- 3R-MoSe2 [R3m, #160]: rev-vdW-DF2 computed smallest direct gap 1.497 eV; vs experiment: MoSe2 (P63/mmc): smallest direct gap = 1.55 eV (single crystal, 300 K, A exciton transition energy, exciton binding not added, piezoreflectance)
- AgNa3S2 [Ibam, #72], (001)-plane biaxial strain: +1%: PBEsol (remark: doubtful) hole mass (harmonic mean over directions) 1.238 m_e
- Fe2GdGe2 [I4/mmm, #139]: PBEsol density of states within about 0.2 eV of the Fermi level 0.995 states/eV per atom, largest spin moment on one atom 6.815 μB
- SnPbSi6 [P-42m]: GFN1-xTB (tight binding) bulk modulus 73 GPa
- wurtzite InP [P63mc, #186]: PBEsol volume 25 Å³/atom; vs experiment: InP (F-43m): volume = 25.03 Å³/atom (diffraction)
- Mn2Na2CS [P4mm, #99]: SevenNet-l3i5 (machine-learned potential) (remark: doubtful: it relaxed to a cell whose proportions differ from the given one's by over 8%) shear modulus (Hill average) 14.09 GPa, Young's modulus (Hill average) 35.64 GPa, elastic constant C11 110.0 GPa, elastic constant C12 49.59 GPa, elastic constant C13 1.83 GPa, elastic constant C33 14.33 GPa
- NiPd2Si6 [Immm, #71]: MACE-MPA-0 (machine-learned potential) (remark: without LO-TO splitting) highest zone-center phonon frequency 315 cm-1
- Ir2GaPb [P-6m2]: PBE mean Fermi velocity 4.090 10⁵ m/s
- Fe2K3O4 [Fdd2, #43]: PBE+U largest spin moment on one atom 4.150 μB
- bcc Fe, uniaxially strained by +1.5% along [110]: PET-OMat-S (machine-learned potential) volume 11 Å³/atom; vs experiment: unstrained Fe (Im-3m): volume = 11.76 Å³/atom (298 K, diffraction)
- InNaCl4 [R-3m, #166]: PBE+D3(BJ) mean electron effective mass 0.45 m_e
- TaCdSbO6 [F-43m, #216]: SevenNet-0+D3(BJ) (machine-learned potential) lowest optical phonon at the zone centre (negative if imaginary) -238.2 cm⁻¹
- CdSnTe2 [R-3m, #166]: PET-OMat-S (machine-learned potential) volume 31 Å³/atom
- CrW3NbN5 [P3m1, #156], (0001)-plane biaxial strain: -0.5%: PBEsol density of states within about 0.2 eV of the Fermi level 0.568 states/eV per atom, spin polarisation near the Fermi level 19.55 %
- Sn2Ge2STe3 [Cm, #8], (010)-plane biaxial strain: -2%: PBE energy relative to the unstrained cell 5.356 meV/atom, mean in-plane stress, positive in tension -1.513 GPa
- Zn3SeTe2 [Imm2, #44]: PBE lowest optical phonon at the zone centre (negative if imaginary) 56.44 cm⁻¹
- NbZr4HfN6 [Cm, #8], (001)-plane biaxial strain: +3%: PBEsol density of states within about 0.4 eV of the Fermi level 0.364 states/eV per atom, energy relative to the unstrained cell 35.56 meV/atom, mean in-plane stress, positive in tension 15.80 GPa
- BaCdNi4O8 [Imm2]: PBE+U largest spin moment on one atom 1.990 μB
- Na2Pd3Ni3Ge4 [P6/mmm], -1% uniaxial strain along [0001]: PET-OMat-S (machine-learned potential) volume 17 Å³/atom
- Zr2SiN4 [Pm]: LDA mean distance from the Zr site to its 4 nearest neighbours 2.033 Å
- CuNi2O4 [Fd-3m]: LDA density of states within about 0.4 eV of the Fermi level 0.772 states/eV per atom, largest spin moment on one atom 0.000 μB
- ScAgF4 [R-3m, #166]: PBE (remark: without LO-TO splitting) highest zone-center phonon frequency 447 cm-1
- Pt3Hg [Pm-3m], -0.8% biaxial strain in the (111) plane: PBEsol density of states within about 0.2 eV of the Fermi level 0.975 states/eV per atom, mean Fermi velocity 3.881 10⁵ m/s, energy relative to the unstrained cell 1.313 meV/atom, mean in-plane stress, positive in tension -1.760 GPa
- Ge2SbGaTe5 [P3m1], +3% biaxial strain in the (0001) plane, other dimensions held: rev-vdW-DF2 energy relative to the unstrained cell 14.10 meV/atom, mean in-plane stress, positive in tension 2.578 GPa
- FeMn5Si2 [Amm2, #38]: PBEsol (remark: doubtful: it relaxed to a cell whose proportions differ from the given one's by over 8%) net magnetic moment 1.1 μB/atom
- BiTeCl, sheet: r2SCAN mean distance to the nearest neighbour 2.702 Å, height between the outermost atoms 4.398 Å, lattice constant a 4.086 Å, lattice constant b 7.528 Å, mean distance from the Bi site to its first shell of neighbours 2.603 Å
- NiZrGe half-Heusler: MACE-MPA-0 (machine-learned potential) lowest optical phonon at the zone centre (negative if imaginary) 207.0 cm⁻¹
- HfSSe, sheet: LDA (remark: doubtful) electron affinity 5.2 eV
- GaInSe2, sheet, uniaxially strained in-plane by -0.8%, normal to a shortest lattice vector: LDA (remark: doubtful) ionization energy 6.1 eV
- Ge3Si3N8 [Pm, #6], (100)-plane biaxial strain: +1.2%: PBE longest distance from Si to its first shell of neighbours 1.801 Å, strain normal to the (100) plane -0.900 %
- Zn3As2 [P42/nmc, #137], lattice fixed to that of Zn3P2: HSEsol (remark: doubtful: a control may not isolate what it is meant to, or may not be quite as described) computed smallest direct gap 0.683 eV; vs experiment: unstrained Zn3As2 (I41/acd): band gap = 1.0 eV
- chalcopyrite AlAgSe2 [I-42d, #122], (100)-plane biaxial strain: -3%: PBE0@PBE computed band gap 2.8 eV; vs experiment: unstrained AlAgSe2 (I-42d): band gap = 2.55 eV